First-principles data

Within PBE, Sr₂CoMoO₆ (No. 225) is found to have a density of states within about 0.2 eV of the Fermi level of 0.405 states/eV per atom, a spin polarisation near the Fermi level of -93.72 % and a largest spin moment on one atom of 2.589 μB.
Within r2SCAN, Nb₂O₅ (No. 55) (+1.5% biaxial strain in the (001) plane) is found to have an energy relative to the unstrained cell of 2.717 meV/atom and a mean in-plane stress, positive in tension of 1.765 GPa.
hcp Cu was studied in PBE, where its volume equals 12.0 Å³ per atom. In the lab, Cu (Fm-3m) shows a volume of 11.60 Å³/atom (diffraction).
Within PBEsol, CsRe₂P₂ (No. 139) (on the lattice of CsMn2P2) is found to have a mean distance to the nearest neighbour of 2.606 Å and a mean distance from the Re site to its 4 nearest neighbours of 2.412 Å.
Within LDA, ordered RbAuI₂.₅Cl₀.₅ (No. 8) (-3% biaxial strain in the (100) plane, other dimensions held) is found to have an energy relative to the unstrained cell of 15.32 meV/atom and a mean in-plane stress, positive in tension of -2.639 GPa.
Within PBE, MgNiO₂ (No. 156) is found to have an energy of formation of -1.66 eV per atom.
cubic double perovskite Ba₂YNbO₆ was studied in WC, where its computed smallest direct gap equals 2.974 eV. Experiment gives it a band gap of 3.8 eV (powder, diffuse reflectance).
Within HSE06@PBE, ordered Ga₀.₆Al₀.₄P (No. 8) (-2% uniaxial strain along [100]) is found to have a computed smallest direct gap of 2.877 eV.
Within PBE, CO₂ (No. 194) is found to have a volume of 10.6 Å³ per atom. Experiment gives CO2 (Pa-3) a volume of 14.82 Å³/atom (150 K, diffraction).
Within revPBE, In2Al3BN6 (P3m1) (on the lattice of Ga2Al3BN6) is found to have a mean electron mass of 0.30 electron masses.
K₄BiAsCl₁₂ (No. 166) was studied in PW91 (remark: doubtful: it includes the strain energy of another functional's geometry), where its energy of formation equals -1.36 eV per atom.
Within MACE-MPA-0 (machine-learned potential), CaCd₂As₂ (No. 164) is found to have a volume of 24.9 Å³ per atom. When it is measured, the volume is 23.99 Å³/atom (diffraction).